LaMgSnH (P4/nmm, No. 129) by DFT-r2SCAN => cell volume per atom 21.4 Å³ per atom
CaSb3O6 (R-3, No. 148) by r2SCAN+rVV10 => cell volume per atom 15.2 Å³ per atom
Y4Ni3Ge (Pmm2, No. 25) by DFT-r2SCAN => cell volume per atom 20.9 Å³ per atom
MgZr2O5 (Cmcm) by DFT-r2SCAN => cell volume per atom 13.5 Å³ per atom
Li2SiS3 (Cc, No. 9) by r2SCAN+rVV10 => cell volume per atom 19.2 Å³ per atom
VPd6Al (P4/mmm, No. 123) by DFT-r2SCAN => cell volume per atom 14.5 Å³ per atom
Zn4TeSe3 (P-43m) by r2SCAN+rVV10 => cell volume per atom 23.8 Å³ per atom
VWB2 (Amm2, No. 38) by DFT-r2SCAN => cell volume per atom 9.7 Å³ per atom
SbTeSe (C2/m, No. 12) by r2SCAN+rVV10 => cell volume per atom 30.5 Å³ per atom
Ba2S3 (C2/c, No. 15) by DFT-r2SCAN => cell volume per atom 30.4 Å³ per atom
beta-Zr2N2S by r2SCAN+rVV10 => cell volume per atom 14.5 Å³ per atom [experiment: volume = 14.47 Å³/atom (diffraction)]
Ag2GaTe3 (Cc) by r2SCAN+rVV10 => cell volume per atom 30.2 Å³ per atom
Ca3CdO4 (Pmmn, No. 59) by DFT-r2SCAN => cell volume per atom 16.1 Å³ per atom
Mg2Cd3TeS4 (Cmc21, No. 36) by DFT-r2SCAN => cell volume per atom 25.9 Å³ per atom
EuGe2-type CaSi2 (P-3m1) by rev-vdW-DF2 => cell volume per atom 21.2 Å³ per atom [experiment: volume = 22.25 Å³/atom (diffraction)]
orthorhombic La2CoO4 (Cmce) by DFT-r2SCAN => cell volume per atom 13.8 Å³ per atom [experiment: volume = 13.50 Å³/atom (diffraction)]
zinc-blende boron monophosphide by DFT-r2SCAN => cell volume per atom 11.7 Å³ per atom [experiment: volume = 11.68 Å³/atom (diffraction)]
CrSnAsO6 (P-31c, No. 163) by r2SCAN+U => cell volume per atom 10.2 Å³ per atom
Y3MgAl (Cmcm, No. 63) by DFT-PBEsol => cell volume per atom 25.9 Å³ per atom
AuCu3-type YPt3 by DFT-r2SCAN => cell volume per atom 17.2 Å³ per atom [experiment: volume = 16.93 Å³/atom (diffraction)]
Y3AgN (Imma) by DFT-r2SCAN => cell volume per atom 21.7 Å³ per atom
BaAg4Ge2 (Cmmm, No. 65) by DFT-r2SCAN => cell volume per atom 21.5 Å³ per atom
Ti3Ru4Si (R-3m, No. 166) by DFT-r2SCAN => cell volume per atom 13.9 Å³ per atom
Ni2SbTe (P-6m2, No. 187) by DFT-PBEsol => cell volume per atom 17.3 Å³ per atom